hexagonal As1 Cu1 Nb6 P1 (P6̄); GGA-PBEsol; average volume per atom 16.1 Å³ per atom
Fe5MnNi6 (Immm); SevenNet-l3i5 (machine-learned potential); average volume per atom 11.2 Å³ per atom
orthorhombic Al2 Fe1 Pd6 (Fmmm); r²SCAN; average volume per atom 14.4 Å³ per atom
Mn4SnSe8 (R-3m), spins alternating (10-10) planes; GGA-PBEsol; average volume per atom 22.9 Å³ per atom
rhombohedral Hf1 Ni2 Si2 Ti1 (R3m); MACE-MPA-0+D3(BJ) (machine-learned potential); average volume per atom 14.8 Å³ per atom
monoclinic Bi1 Sb1 Se2 Te2 (Cm); GGA-PBEsol (remark: doubtful: the cell's symmetry or starting geometry may have kept it from a lower structure); average volume per atom 32.1 Å³ per atom
monoclinic C2 Cu1 N2 Se2 (C2/m), 0.5 GPa; r2SCAN+D3(BJ); average volume per atom 17.3 Å³ per atom
tetragonal Au3 Hf2 Rh1 (P4mm); PET-MAD-S 1.6 (machine-learned potential); average volume per atom 17.8 Å³ per atom
triclinic Cu2 Ga2 Se1 Te3 (P1); r²SCAN; average volume per atom 25.9 Å³ per atom
hexagonal Au1 C2 Hg1 Sc4 (P6̄m2); PET-OMAD-S (machine-learned potential); average volume per atom 16.8 Å³ per atom
tetragonal Li4 Lu1 (I4/m); r²SCAN; average volume per atom 21.9 Å³ per atom
FeSi (P21/c); GGA-PBEsol; average volume per atom 10.7 Å³ per atom
cubic Cu2 O4 Ti1 (Fd3̄m); MACE-MPA-0 (machine-learned potential); average volume per atom 10.7 Å³ per atom
trigonal C8 Mo1 Nb4 Si3 (P3m1); r²SCAN; average volume per atom 12.6 Å³ per atom
Pt3Cd7 (Im-3m); r²SCAN; average volume per atom 21.3 Å³ per atom
C14H14N4O4 (P-1); vdW-DF3-opt2; average volume per atom 9.0 Å³ per atom; vs experiment: volume = 9.93 Å³/atom (298 K, diffraction)
tetragonal Al1 Co1 Ge1 (P4/nmm); r²SCAN; average volume per atom 14.6 Å³ per atom
Ni3Cu3Ga2 (Pmmm), -1.5% biaxial strain in the (010) plane; r²SCAN; average volume per atom 11.4 Å³ per atom
rhombohedral Hg1 S2 Te3 Zn4 (R3m), +0.5% biaxial strain parallel to (0001); r²SCAN; average volume per atom 26.2 Å³ per atom
CaZrPb2O6 (F-43m); GGA-PBEsol; average volume per atom 14.4 Å³ per atom
monoclinic Cu2 La1 Lu1 O5 (Cm), +2.4% [010] uniaxial strain; r²SCAN; average volume per atom 13.0 Å³ per atom
HfZr3Se12 (Cm), -3% uniaxial strain along [010]; rVV10; average volume per atom 24.1 Å³ per atom
purple gold (AuAl₂), +1% [110] uniaxial strain; TM; average volume per atom 17.9 Å³ per atom; vs experiment: unstrained AuAl2 (Fm-3m): volume = 18.00 Å³/atom (diffraction)
rhombohedral Co1 Fe2 Ni2 Pd3 (R3m); GGA-PBEsol; average volume per atom 12.4 Å³ per atom
monoclinic Co1 In1 Ru4 (Pm); GGA-PBEsol; average volume per atom 13.9 Å³ per atom
monoclinic Ge6 Se5 (C2/m); MACE-MPA-0 (machine-learned potential); average volume per atom 24.4 Å³ per atom
cubic Mo1 S4 Tl4 (P4̄3m); MACE-MPA-0 (machine-learned potential); average volume per atom 29.4 Å³ per atom
monoclinic C₆H₆S₆ (P2₁/c); rVV10; average volume per atom 13.3 Å³ per atom; vs experiment: volume = 13.81 Å³/atom (293 K, diffraction)
layered perovskite Ca₃Ti₂O₇; r²SCAN; average volume per atom 12.0 Å³ per atom
tetragonal Ca1 In2 Se4 (P4̄2m); HSE; average volume per atom 32.7 Å³ per atom
orthorhombic O4 Pb3 (Pbam); r²SCAN; average volume per atom 17.0 Å³ per atom; vs experiment: O4 Pb3 (P42/mbc): volume = 18.20 Å³/atom (293 K, diffraction)
hexagonal Al1 Pt1 Ti1 (P6₃/mmc); PET-MAD-S 1.6 (machine-learned potential); average volume per atom 15.2 Å³ per atom